Within PET-OMAD-S (machine-learned potential), CdSiN2 (space group P3m1) is found to have a volume of 12.0 Å³/atom.
bismuth vanadium telluride (BiVTe4) (space group P2/m) was studied in DFT (PBEsol), where its density of states within about 0.2 eV of the Fermi level equals 0.590 states/eV per atom, its spin polarisation near the Fermi level equals 36.40 % and its largest spin moment on one atom equals 1.087 μB.
Within PET-OMAD-S (machine-learned potential), rock-salt YN (space group Fm-3m) is found to have a bulk modulus of 157 GPa.
AlB2-type hafnium diboride (space group P6/mmm) was studied in DFT (r2SCAN), where its density of states within about 0.2 eV of the Fermi level equals 0.093 states/eV per atom, its shear modulus (Hill average) equals 254.4 GPa, its Young's modulus (Hill average) equals 576.6 GPa, its elastic constant C11 equals 625.0 GPa, its elastic constant C12 equals 68.08 GPa and its elastic constant C13 equals 128.3 GPa. When it is measured, the shear modulus is 228 GPa and the Young's modulus is 500 GPa (AlB2 type).
Ge9Sn2Si (space group Cm) (+1.5% uniaxial strain along [001]) was studied in GFN1-xTB (tight binding), where its volume equals 25.4 Å³/atom.
Within DFT (PBE), ordered In0.5Ga0.5P0.5As0.5 (space group R3m) (remark: without LO-TO splitting) is found to have a highest zone-center phonon frequency of 304 cm-1.
Within PET-MAD-S 1.6 (machine-learned potential), elemental mercury (space group P6/mmm) (-0.8% [0001] uniaxial strain) is found to have a volume of 27.1 Å³/atom. Experiment gives unstrained Hg (P21/c) a volume of 45.13 Å³/atom (diffraction).
Within GLLB-SC, zinc-blende CdTe (space group F-43m) is found to have a theoretical band gap of 1.45 eV. When CdTe (F-43m) is measured, the band gap is 1.49 eV (300 K).